{"compound": "Be3Zn2S5", "space_group": "R3m", "method": "DFT (r2SCAN)", "unit cell dimension a [Å]": 3.590, "c-axis length [Å]": 44.27, "density [g/cm³]": 3.206, "average distance from each atom to its closest neighbor [Å]": 2.157}
{"compound": "A15 vanadium-gallium", "method": "DFT (r2SCAN)", "unit cell dimension a [Å]": 4.754, "density [g/cm³]": 6.881, "average distance from each atom to its closest neighbor [Å]": 2.447, "measured": "a = 4.821 Å (SiCr3 type), density 6.64 g/cm³ (x-ray lattice parameters)"}
{"compound": "CaPdAg4", "space_group": "F-43m", "method": "DFT (r2SCAN)", "unit cell dimension a [Å]": 7.724, "density [g/cm³]": 8.330, "average distance from each atom to its closest neighbor [Å]": 2.882}
{"compound": "Zr2MnZn3", "space_group": "R-3m", "method": "DFT (PBEsol)", "unit cell dimension a [Å]": 5.095, "c-axis length [Å]": 12.61, "density [g/cm³]": 7.617, "average distance from each atom to its closest neighbor [Å]": 2.691}
{"compound": "CsAgTe", "space_group": "P-6m2", "method": "DFT (r2SCAN)", "unit cell dimension a [Å]": 4.830, "c-axis length [Å]": 5.620, "density [g/cm³]": 5.388, "average distance from each atom to its closest neighbor [Å]": 3.179}
{"compound": "In2GaTeSe2", "space_group": "P3m1", "system": "uniaxial strain ε = +0.8% along [11-20]", "method": "r²SCAN+D3(BJ)", "unit cell dimension a [Å]": 4.039, "c-axis length [Å]": 25.28, "density [g/cm³]": 5.411, "average distance from each atom to its closest neighbor [Å]": 2.632, "smallest first-neighbour distance of indium [Å]": 2.598, "longest In–X distance (X = first-shell neighbor) [Å]": 2.788}
{"compound": "WRu2Zn", "space_group": "Fm-3m", "system": "at 2.5 GPa", "method": "DFT (r2SCAN)", "unit cell dimension a [Å]": 6.060, "density [g/cm³]": 13.47, "average distance from each atom to its closest neighbor [Å]": 2.624, "smallest first-neighbour distance of tungsten [Å]": 2.624, "longest W–X distance (X = first-shell neighbor) [Å]": 2.624, "volumetric change [%]": -0.871}
{"compound": "TaSiAs", "space_group": "P4/nmm", "method": "DFT (r2SCAN)", "unit cell dimension a [Å]": 3.501, "c-axis length [Å]": 7.877, "density [g/cm³]": 9.771, "average distance from each atom to its closest neighbor [Å]": 2.608, "measured": "a = 3.499, c = 7.857 Å (diffraction)"}
{"compound": "hafnium tungstate (HfW2O8)", "space_group": "P-3m1", "system": "biaxially strained by -0.8% in the (0001) plane", "method": "HSE06+D3", "unit cell dimension a [Å]": 5.797, "c-axis length [Å]": 6.283, "density [g/cm³]": 6.123, "average distance from each atom to its closest neighbor [Å]": 1.789, "smallest first-neighbour distance of tungsten [Å]": 1.721, "longest W–X distance (X = first-shell neighbor) [Å]": 1.791}
{"compound": "GaAl3P2As2", "space_group": "Pmm2", "system": "P = 3 GPa", "method": "DFT (r2SCAN)", "unit cell dimension a [Å]": 3.897, "b lattice parameter [Å]": 3.898, "c-axis length [Å]": 10.99, "density [g/cm³]": 3.603, "average distance from each atom to its closest neighbor [Å]": 2.377, "smallest first-neighbour distance of aluminum [Å]": 2.353}
{"compound": "RbAu3Se2", "space_group": "P-3m1", "method": "hybrid DFT (HSE06)", "unit cell dimension a [Å]": 6.259, "density [g/cm³]": 7.224, "average distance from each atom to its closest neighbor [Å]": 2.676, "measured": "a = 6.112 Å (single crystal, single-crystal diffraction)"}
{"compound": "HfZrN2O", "space_group": "I4mm", "system": "P = 9 GPa", "method": "DFT (r2SCAN)", "unit cell dimension a [Å]": 3.920, "c-axis length [Å]": 10.85, "density [g/cm³]": 6.250, "average distance from each atom to its closest neighbor [Å]": 1.995, "smallest first-neighbour distance of oxygen [Å]": 1.917, "longest O–X distance (X = first-shell neighbor) [Å]": 1.934}
{"compound": "ZrHfNiSi3", "space_group": "Amm2", "method": "DFT (r2SCAN)", "unit cell dimension a [Å]": 3.651, "b lattice parameter [Å]": 3.746, "c-axis length [Å]": 14.24, "density [g/cm³]": 7.035, "average distance from each atom to its closest neighbor [Å]": 2.542}
{"compound": "WMoO4", "space_group": "Imm2", "method": "DFT (PBEsol)", "unit cell dimension a [Å]": 4.057, "b lattice parameter [Å]": 5.987, "density [g/cm³]": 5.645, "average distance from each atom to its closest neighbor [Å]": 1.887}
{"compound": "Ca2Cu4Te3Se", "space_group": "Cm", "system": "P = 3 GPa", "method": "hybrid DFT (HSE06)", "unit cell dimension a [Å]": 15.90, "b lattice parameter [Å]": 4.255, "c-axis length [Å]": 7.368, "density [g/cm³]": 5.999, "average distance from each atom to its closest neighbor [Å]": 2.618, "smallest first-neighbour distance of copper [Å]": 2.470}
{"compound": "Ta5Rh", "space_group": "P4/mmm", "system": "biaxially strained by +1% in the (001) plane", "method": "DFT (r2SCAN)", "unit cell dimension a [Å]": 3.290, "c-axis length [Å]": 9.649, "density [g/cm³]": 16.02, "average distance from each atom to its closest neighbor [Å]": 2.820, "smallest first-neighbour distance of tantalum [Å]": 2.796, "longest Ta–X distance (X = first-shell neighbor) [Å]": 3.290}